Calculated properties

DFT (PBEsol) gives the tetragonal Ga4AlN5(100) surface (I-4, tetragonal) (slab thickness = 14.1 Å) an ionization potential of 5.81 eV.
DFT (LDA) gives a two-dimensional (2D) nanosheet of 4H-CdI2 (P6_3mc, hexagonal) (2-layer stack) an ionization potential of 6.32 eV.
hybrid DFT (HSE06) predicts that the cubic PtSnS(001) surface (P2_13, cubic) (slab thickness = 12.2 Å) has an ionization potential of 4.76 eV.
RPBE gives the PbFCl-type BaFI(100) surface (slab thickness = 6.9 Å) an ionization potential of 4.71 eV.
DFT (PBEsol) gives the (11-20) surface of ZnGeN2 (P3m1) (7.9 Å film) an ionization potential of 5.21 eV.
DFT (r2SCAN) predicts that a two-dimensional (2D) nanosheet of α-MoTe2 (2-layer stack) has an ionization potential of 4.95 eV. In the lab, MoTe2 (P63/mmc) shows an ionisation energy of 4.9 eV ((0001) face, photoemission).
HSE06@PBE gives the (001) surface of α-cristobalite GeO2 (P41212) (12.6 Å film) an ionization potential of 9.39 eV.
HSE03 gives a two-dimensional (2D) nanosheet of ScGeBiTe4 (remark: doubtful) an ionization potential of 6.03 eV.
optB88-vdW gives the (10-10) surface of wurtzite ZnO (P63mc) (5.7 Å film) an ionization potential of 5.95 eV. When the (10-10) surface of ZnO (P63mc) is measured, the ionisation energy is 7.82 eV ((10-10) face).
DFT (r2SCAN) gives the (100) surface of beta-GaAlO3 (C2/m) (17.9 Å film) an ionization potential of 7.36 eV.
hybrid DFT (HSE06) predicts that the (11-20) surface of Mg2ZnO3 (P-3m1) (6.0 Å film) has an ionization potential of 5.64 eV.
DFT (r2SCAN) gives I on the Br site in a sheet of Ge2PBr (1 out of 8) (remark: doubtful) an ionization potential of 5.61 eV.
DFT (PBE) gives the (11-20) surface of BaSrF4 (R-3m) (4.3 Å film) an ionization potential of 6.85 eV.
DFT (r2SCAN) gives the rhombohedral Pb2SSe(10-10) surface (R-3m, rhombohedral) (slab thickness = 6.1 Å) an ionization potential of 4.38 eV.
DFT (r2SCAN) predicts that the monoclinic GeSi3C(010) surface (Cm, monoclinic) (slab thickness = 7.1 Å) has an ionization potential of 5.02 eV.
DFT (PBEsol) predicts that the zircon-type HfSiO4(110) surface (slab thickness = 7.0 Å) has an ionization potential of 7.87 eV.
DFT (PBEsol) gives the 2H-SiGe(10-10) surface (10.2 Å film with H-terminated surfaces) an ionization potential of 4.38 eV.
DFT (r2SCAN) gives a (110) film of CdTe (about 9 Å thick) an ionization potential of 5.52 eV.
DFT (PBEsol) predicts that the trigonal MgZnO2(11-20) surface (P3m1, trigonal) (slab thickness = 4.9 Å) has an ionization potential of 5.74 eV.
HSE06@PBE gives a two-dimensional (2D) nanosheet of alpha-ZrNBr (layer number N = 1) an ionization potential of 7.05 eV.
DFT (PBEsol) gives the rock-salt PbS(001) surface (slab thickness = 14.8 Å) an ionization potential of 4.29 eV. Experiment gives PbS (Fm-3m) an ionisation energy of 5 eV (photoemission threshold).
DFT (r2SCAN) gives the wurtzite AlN(10-10) surface (P6_3mc, hexagonal) (slab thickness = 16.3 Å) an ionization potential of 5.79 eV. As measured, AlN (P63mc) has an ionisation energy of 9.5 eV (air-exposed epitaxial film, unchanged after sputter and anneal, synchrotron ARUPS).
DFT (PBE) gives the trigonal Li3LaCSe(11-20) surface (P3m1, trigonal) (slab thickness = 4.0 Å) an ionization potential of 2.92 eV.
HSE06@PBE gives the rock-salt MgSe(110) surface (Fm-3m, cubic) (slab thickness = 9.7 Å) an ionization potential of 5.42 eV.